Simulation summary

crystal & space group & system & method & remark & photon energy at which the absorption coefficient reaches 10 μm⁻¹ [eV] & R at 589 nm [%] & real refractive index (589 nm) & k (589 nm) & real refractive index (193 nm) & k (193 nm) & expt. \\
\hline
zinc-blende MgSe & F-43m & - & mTASK & - & 6.708 & 8.628 & 1.832 & 0.000 & 2.432 & 0.114 & MgSe (halite type, Fm-3m): refractive index 2.48 (at 589 nm) \\
γ-TeO2 & P212121 & +1% uniaxial strain along [001] & DFT-HSE06 & - & 4.704 & 11.61 & 2.034 & 0.000 & 2.161 & 0.950 & unstrained TeO2 (P41212): refractive index 2.27 (at 633 nm) \\
orthorhombic BaCu$_2$Se$_2$ & - & under biaxial strain of +3% in the (001) plane & DFT-PBEsol & - & 1.775 & 36.00 & 3.825 & 0.790 & 1.931 & 2.153 & - \\
Ca$_4$TeSF$_4$ & Cmmm & +2.4% uniaxial deformation along [010], cell otherwise fixed & DFT-PBEsol & - & 3.078 & 16.98 & 2.401 & 0.000 & 1.502 & 1.573 & - \\
InSbSSe$_2$ & P3m1 & under uniaxial strain of -1% in the [11-20] direction & rev-vdW-DF2 & - & 1.504 & 44.02 & 3.954 & 1.926 & 1.214 & 1.592 & - \\
Hg$_2$Cd$_2$S$_3$Se & Pmm2 & - & DFT-r2SCAN & - & 2.210 & 23.91 & 2.839 & 0.431 & 2.022 & 1.580 & - \\
tetragonal BiOBr & P4/nmm & under biaxial strain of -1.5% in the (001) plane & r²SCAN+D3(BJ) & - & 3.886 & 20.21 & 2.634 & 0.000 & 2.108 & 2.221 & BiOBr (layered BiOBr, P4/nmm): refractive index 2.2 (nanostructure, at 1550 nm, in the basal plane, spectral ellipsometry) \\
P2S3 & P21/m & - & rev-vdW-DF2 & doubtful: so small a gap may close between the k-points & 0.723 & 54.03 & 3.625 & 3.187 & 1.456 & 1.855 & - \\
Rb2KCu3As2 & R-3m & - & HSE12 & - & 2.678 & 23.32 & 2.868 & 0.000 & 1.710 & 1.554 & - \\
rhombohedral double perovskite Ba$_2$BiSbO$_6$ & - & under biaxial strain of -0.5% in the (0001) plane & GW (G0W0@HSE06) & - & 4.553 & 13.04 & 2.130 & 0.000 & 2.515 & 1.044 & - \\
O & P4$_2$/mnm & at 2 GPa & SOGGA & - & 6.206 & 3.620 & 1.470 & 0.000 & 2.161 & 0.425 & O2 (solid) at ambient pressure: refractive index 1.25 (4 K) \\
Mg$_3$ZnSTe$_3$ & R3m & - & DFT-HSE06 & - & 3.681 & 18.30 & 2.496 & 0.001 & 2.024 & 1.937 & - \\
FeNiTi$_2$O$_6$ & R3 & - & DFT-r2SCAN & - & 2.696 & 18.28 & 2.491 & 0.080 & 2.102 & 1.460 & - \\
PbGe$_2$SSe$_2$ & Imm2 & - & r²SCANh & - & 1.751 & 48.61 & 5.135 & 1.526 & 1.150 & 2.161 & - \\
Ca2AlTaO6 & Fm-3m & - & mBJ & - & 5.797 & 10.23 & 1.941 & 0.000 & 2.865 & 1.385 & - \\
K2NiF4-type Ba$_2$ZrO$_4$ & - & under uniaxial strain of +3% in the [001] direction & OFR2 & - & 4.198 & 14.43 & 2.225 & 0.000 & 2.174 & 1.090 & - \\